santarosaite (copper(II) metaborate) by r²SCAN+D3 → unit-cell parameter a 11.459 Å, cell length c 5.610 Å; vs expt.: a = 11.484, c = 5.62 Å (diffraction)
GaMo4S8 [No. 216] by r²SCAN+rVV10 → unit-cell parameter a 9.749 Å; vs expt.: a = 9.74 Å (diffraction)
cubic trizirconium tetranitride by r²SCAN0 → unit-cell parameter a 6.747 Å; vs expt.: a = 6.74 Å (powder)
2H-tungsten(IV) selenide by LAK → unit-cell parameter a 3.346 Å, cell length c 13.804 Å; vs expt.: a = 3.282, c = 12.937 Å (2H)
D024 ZrPd3 [P63/mmc] by DFT-r2SCAN → unit-cell parameter a 5.653 Å, cell length c 9.293 Å; vs expt.: a = 5.612, c = 9.232 Å (D0_24)
dineodymium tritelluride [No. 62] by DFT-PBE → unit-cell parameter a 12.370 Å, lattice constant b 4.436 Å, cell length c 12.025 Å; vs expt.: a = 12.186, b = 4.387, c = 11.869 Å (153 K, diffraction, on the paper's own axes)
Na3Sn2ClF6 [No. 167] by vdW-DF2 → unit-cell parameter a 5.815 Å, cell length c 45.385 Å; vs expt.: a = 5.741, c = 43.503 Å (296 K, X-ray diffraction)
Ba2BiInSe5 [No. 36] by r²SCAN+rVV10 → unit-cell parameter a 4.325 Å, lattice constant b 19.093 Å, cell length c 13.230 Å; vs expt.: a = 4.328, b = 19.117, c = 13.181 Å (293 K, diffraction, on the paper's own axes)
Sc2Co [No. 140] by r²SCAN+D4 → unit-cell parameter a 6.302 Å, cell length c 5.603 Å; vs expt.: a = 6.375, c = 5.616 Å (CuAl2 type)
NaAlGe [P4/nmm] by r²SCAN+D3 → unit-cell parameter a 4.119 Å, cell length c 7.276 Å; vs expt.: a = 4.163, c = 7.415 Å (anti-PbFCl type, tetragonal, XRD)
LaRhO3 [Pnma] by r²SCAN+rVV10 → unit-cell parameter a 5.724 Å, lattice constant b 7.884 Å, cell length c 5.502 Å; vs expt.: a = 5.7, b = 7.897, c = 5.524 Å (294 K, diffraction, on the paper's own axes)
LiMgVO4 [Cmcm] by PBE+U → unit-cell parameter a 5.694 Å, lattice constant b 8.669 Å, cell length c 6.284 Å; vs expt.: a = 5.628, b = 8.612, c = 6.238 Å (293 K, diffraction, on the paper's own axes)
delta-niobium(III) nitride by BEEF-vdW → unit-cell parameter a 4.429 Å; vs expt.: a = 4.394 Å (NaCl type, 298 K)
La3Ni [No. 62] by vdW-DF3-opt2 → unit-cell parameter a 7.072 Å, lattice constant b 10.069 Å, cell length c 6.499 Å
Tl-2212 (TBCCO-2212) by r²SCAN0 → unit-cell parameter a 3.844 Å, cell length c 29.800 Å; vs expt.: a = 3.85, c = 29.3 Å (2212 layered perovskite, main phase of sample with nominal composition Tl2Ba2Ca2Cu3O10+x, powder X-ray diffraction)
rutile iron difluoride [No. 136] by r²SCAN+rVV10 → unit-cell parameter a 4.627 Å, cell length c 3.326 Å; vs expt.: a = 4.7, c = 3.3 Å (rutile)
YCo3B2 [P6/mmm] by r²SCANh → unit-cell parameter a 5.054 Å, cell length c 2.934 Å; vs expt.: a = 5.042 Å (298 K)
rhombohedral perovskite cesium tribromogermanate by optB86b-vdW → unit-cell parameter a 7.824 Å, cell length c 9.770 Å; vs expt.: a = 7.905, c = 9.976 Å (powder X-ray diffraction)
TiAu2 [No. 139] by r²SCAN+D3 → unit-cell parameter a 3.411 Å, cell length c 8.542 Å; vs expt.: a = 3.43, c = 8.538 Å (diffraction)
Ta3N5 [Cmcm] by LAK → unit-cell parameter a 3.883 Å, lattice constant b 10.331 Å, cell length c 10.379 Å; vs expt.: a = 3.893, b = 10.264, c = 10.264 Å (diffraction, on the paper's own axes)
HoRh [No. 221] by B3LYP → unit-cell parameter a 3.428 Å; vs expt.: a = 3.377 Å (CsCl type, 298 K)
beta-cadmium tellurite by vdW-DF3-opt2 → unit-cell parameter a 7.406 Å, lattice constant b 14.505 Å, cell length c 11.082 Å; vs expt.: a = 7.458, b = 14.522, c = 11.046 Å (293 K, diffraction, on the paper's own axes)
beta-plumbic oxide by r²SCAN+D3 → unit-cell parameter a 4.966 Å, cell length c 3.402 Å; vs expt.: a = 4.96, c = 3.39 Å (C4 (rutile) type)
CaSnO3 [Pnma] by AM05 → unit-cell parameter a 5.691 Å, lattice constant b 7.898 Å, cell length c 5.512 Å; vs expt.: a = 3.92 Å (perovskite, cubic or pseudocubic perovskite cell, on the paper's own axes)